Task: estimate the HSEsol result for trigonal MgCdZn2Te4 (space group P3m1) (periodic 1/1 multilayer).
Answer: theoretical bandgap 1.8 eV

Q: What does HSE06 give for trigonal copper indium oxide (space group P3m1)?
A: The theoretical bandgap is 0.0 eV.

Q: What does PBE+D3(BJ) give for Pt2SSeTe2 (space group P3m1)?
A: The theoretical bandgap is 0.0 eV.

Q: What does PW91 give for orthorhombic Na2Bi2S3Se (space group Imm2)?
A: The theoretical bandgap is 0.8 eV.

Task: estimate the PBE result for orthorhombic TaNbN2 (space group Pmma).
Answer: theoretical bandgap 0.0 eV

Q: What does HSE06 give for CdZnO2 (space group P3m1)?
A: The theoretical bandgap is 1.5 eV.

Task: estimate the HSE06@PBE result for Na2Zn3Te4 (space group P-43m).
Answer: theoretical bandgap 1.9 eV

Task: estimate the PBE result for CuAu-ordered Ga2AsP (periodic 1/1 multilayer).
Answer: theoretical bandgap 0.8 eV
In the lab, GaP0.5As0.5 (alloy, F-43m) shows a band gap of 2.05 eV.

Q: What does WC give for a sheet of PtSe2 (two layers, parallel, Se over Se)?
A: The theoretical bandgap is 0.8 eV.

Q: What does PBEsol give for half-Heusler ZrNiGe (space group F-43m)?
A: The theoretical bandgap is 0.7 eV.

Task: estimate the r²SCAN result for a sheet of MoTe2.
Answer: theoretical bandgap 1.2 eV

Task: estimate the vdW-DF-cx result for rhombohedral tungsten sulfoselenide (space group R3m) (periodic 1/1 multilayer).
Answer: theoretical bandgap 0.8 eV
Measurements on WSeS (R3m) find an optical gap of 1.77 eV (film, 1 layer, 295 K, micro-photoluminescence peak).